First-principles data

MACE-MPA-0 (machine-learned potential) gives CuZn3O4 (space group Cm) a compression modulus of 123 GPa.
DFT (PBE) predicts that BaSnO2S (space group P4/mmm) has a compression modulus of 87 GPa.
AM05 gives TiSF2 (space group P4/mmm) (lattice fixed to that of HfSF2) a compression modulus of 47 GPa.
DFT (PBEsol) predicts that GeNiSi (space group F-43m) has a compression modulus of 138 GPa.
PET-OMat-S (machine-learned potential) gives CoCu3AgCd3 (space group P4mm) (remark: not the ground state) a compression modulus of 92 GPa.
DFT (PBEsol) gives YInN2 (space group P4/mmm) (lattice fixed to that of YScN2) a compression modulus of 211 GPa.
DFT (PBEsol) predicts that ScAl5N6 (space group P3m1) has a compression modulus of 188 GPa.
MACE-MPA-0 (machine-learned potential) gives Ba2SrPb3O9 (space group Pm) a compression modulus of 91 GPa.
PET-OMAD-S (machine-learned potential) gives Cd3HgS4 (space group P-43m) a compression modulus of 60 GPa.
GFN1-xTB (tight binding) gives ordered Si0.5Ge0.5 (space group Imm2) a compression modulus of 77 GPa.
SevenNet-l3i5 (machine-learned potential) predicts that Pd3NiSi8 (space group Cmmm) has a compression modulus of 126 GPa.
In experiments on HfGeO4 (I41/a), the bulk modulus is 242 GPa. DFT (PBEsol) gives HfGeO4 (space group P-421m) a compression modulus of 223 GPa.
SevenNet-l3i5 (machine-learned potential) predicts that BaSc4Si3 (space group P4/mmm) has a compression modulus of 64 GPa.
DFT (PBE) gives CuAu-I ordered InGaAs2 (space group P-4m2) a compression modulus of 54 GPa.
MACE-MPA-0 (machine-learned potential) gives ScAlN2 (space group P3m1) a compression modulus of 162 GPa.
PET-MAD-S 1.6 (machine-learned potential) predicts that TaW2Mo2C5 (space group P3m1) (ordered, space group P3m1, 7% unlike pairs) has a compression modulus of 292 GPa.
MACE-MPA-0 (machine-learned potential) gives Li5MoNAs2 (space group P4/mmm) a compression modulus of 61 GPa.
SevenNet-0 (machine-learned potential) predicts that Sc2InAlO6 (space group R3) has a compression modulus of 175 GPa.
SevenNet-0 (machine-learned potential) gives Hf2Ta5C7 (space group I4/mmm) a compression modulus of 308 GPa.
DFT (PBE) predicts that ordered Sn0.5Ge0.5 (space group P63/mmc) has a compression modulus of 47 GPa.
In the lab, CdSe (P63mc) shows a bulk modulus of 53 GPa (wurtzite). PET-MAD-S 1.6 (machine-learned potential) gives wurtzite CdSe (space group P63mc) a compression modulus of 48 GPa.
MACE-MPA-0 (machine-learned potential) predicts that vysotskite (PdS) (space group P42/m) has a compression modulus of 114 GPa.
GFN1-xTB (tight binding) predicts that Mo3ZrS8 (space group P-6m2) (remark: doubtful: it relaxed to a cell whose proportions differ from the given one's by over 8%) has a compression modulus of 54 GPa.
When CrN (Fm-3m) is measured, the bulk modulus is 257 GPa (powder, 300 K, synchrotron X-ray diffraction in a large-volume press). DFT (PBE) gives rock-salt CrN (space group Fm-3m) (remark: not the ground state) a compression modulus of 201 GPa.